DFT-PBEsol gives Al4P3As [Amm2] (+2.4% uniaxial strain along [010], other dimensions held) (remark: doubtful) a static dielectric constant ε0 of 10.9.
DFT-PBEsol predicts that MnPtSe2 [P-3m1] has a magnetic moment per atom of 0.00 μ_B/atom.
PET-OMAD-S (machine-learned potential) gives HfZrTi2Si4 [Pm] a min. optical phonon freq. at Γ (imag. as negative) of 136.8 1/cm.
PET-MAD-S 1.6 (machine-learned potential) gives PdCu2O4 [I41/a] a C44 of 33.54 GPa, a Hill-averaged Poisson ratio of 0.334, a longitudinal acoustic velocity (polycrystalline average) of 5.545 km s⁻¹, a S-wave velocity of the polycrystalline material of 2.771 km s⁻¹ and a Debye temperature derived from elastic moduli of 425.3 K.
PET-OMat-S (machine-learned potential) gives CuCoNiAl3 [P3m1] a C44 of 54.82 GPa, a Hill-averaged Poisson ratio of 0.317, a longitudinal acoustic velocity (polycrystalline average) of 6.250 km s⁻¹, a S-wave velocity of the polycrystalline material of 3.235 km s⁻¹ and a Debye temperature derived from elastic moduli of 467.6 K.
DFT-PBE gives GdScO3 [P3m1] (using the LaScO3 cell parameters) a magnetic moment per atom of 1.40 μ_B/atom.
DFT-PBEsol predicts that ScI2 [Fm-3m] has a calculated density of 5.258 g cm⁻³, a ⟨dNN⟩ of 3.129 Å, a lattice constant a of 7.227 Å and a mean I-site bond distance (CN = 4) of 3.129 Å.
DFT (LDA) gives a two-dimensional (2D) nanosheet of BiSbSTe2 a calculated band gap of 1.13 eV.
HSE06@PBE predicts that Hf2N2S [P-3m1] has a calculated smallest direct gap of 3.074 eV.
DFT (LDA) predicts that LiSbO2 [R-3m] (remark: without LO-TO splitting) has a highest optical phonon frequency at Γ of 424 1/cm.
DFT-PBEsol gives hexagonal VSi2 (+3% isotropic strain within the (0001) plane) a strain along the (0001) plane normal of -0.920 %.
DFT-PBEsol predicts that AlB2-type YB2 has an E_form of -0.63 eV/atom.
DFT-PBEsol predicts that ScInAlGaO6 [R3] (-1.5% isotropic strain within the (0001) plane) has a cell volume per atom of 10.4 Å3/atom.
MS2 predicts that InGaNAs [P3m1] has a density of states within about 0.2 eV of the Fermi energy of 0.093 states/eV per atom.
DFT (LDA) gives CuPt-ordered Ga2PAs a min. optical phonon freq. at Γ (imag. as negative) of 70.64 1/cm.
PET-OMat-S (machine-learned potential) predicts that Zr2Ti3N5 [R-3m] (+1% axial strain in the [1-100] direction) has a cell volume per atom of 10.7 Å3/atom.
PW91 predicts that AuCu2AsTe4 [P-42m] has a density of states within about 0.2 eV of the Fermi energy of 0.618 states/eV per atom.
PBE+D3(BJ) gives Ge4S5Te3 [Pm] a d_avg (Ge site to first-shell neighbours) of 2.497 Å.
HSE06@PBE predicts that Cd4MgZnSe2Te4 [P3m1] has a calculated band gap of 1.27 eV.
HSE06@PBE predicts that Lu2Si2O7 [Fd-3m] has a calculated band gap of 7.17 eV. As measured, Lu2Si2O7 (C2/m) has an optical gap of 7.15 eV (10 K, exciton peak in synchrotron VUV luminescence excitation).
DFT-PBEsol predicts that RbCl [P63/mmc] has a cell volume per atom of 43.3 Å3/atom. Measurements on RbCl (Fm-3m) find a volume of 35.63 Å³/atom (diffraction).
DFT-PBEsol predicts that NaMnO2 [P-1] (-3.6% isotropic strain within the (001) plane) has a largest local spin magnetic moment μ_spin of 2.985 μ_B and a mean in-plane normal stress in the tension-positive convention of -9.747 GPa. Measurements on unstrained NaMnO2 (P-1) find an ordered moment of 2.92 μB (for Mn, neutron powder diffraction).
WC gives rock-salt YSe [Fm-3m] (+1.2% isotropic strain within the (001) plane) a calculated band gap of 0.00 eV. In the lab, unstrained YSe (Fm-3m) shows a band gap of 0 eV (a metal, no gap).
PET-OMat-S (machine-learned potential) gives Ni4GeSi3 [R3] a C44 of 24.78 GPa.
MACE-MPA-0 (machine-learned potential) predicts that Pt2HgTe3 [P-3m1] has a C44 of 3.06 GPa and a Hill-averaged Poisson ratio of 0.408.
PET-MAD-S 1.6 (machine-learned potential) gives Ta3TiC4 [Pmmm] (+1.5% axial strain in the [010] direction) a cell volume per atom of 11.0 Å3/atom.
DFT-PBE gives WMoN2 [P3m1] (at 6 GPa) a density of states within about 0.2 eV of the Fermi energy of 0.329 states/eV per atom.
PBE+D3(BJ) predicts that zinc-blende AlSb (+0.8% axial strain in the [110] direction) (remark: without LO-TO splitting) has a highest optical phonon frequency at Γ of 317 1/cm. Measurements on unstrained AlSb (F-43m) find a highest zone-centre phonon of 319 cm⁻¹ (infrared reststrahlen reflectivity).
DFT-PBE gives In3AlP3As [Cm] a calculated band gap of 0.95 eV.
PET-OMAD-S (machine-learned potential) gives In2BAs3 [P3m1] (+3% isotropic strain within the (0001) plane) a strain energy per atom of 13.87 meV/atom and a mean in-plane normal stress in the tension-positive convention of 3.060 GPa.
PET-MAD-S 1.6 (machine-learned potential) gives Ti3Cr3S [Cm] (+1.6% isotropic strain within the (010) plane) a cell volume per atom of 14.2 Å3/atom.
MACE-MPA-0 (machine-learned potential) predicts that RuPdGe [P4/nmm] (remark: without LO-TO splitting) has a highest optical phonon frequency at Γ of 212 1/cm.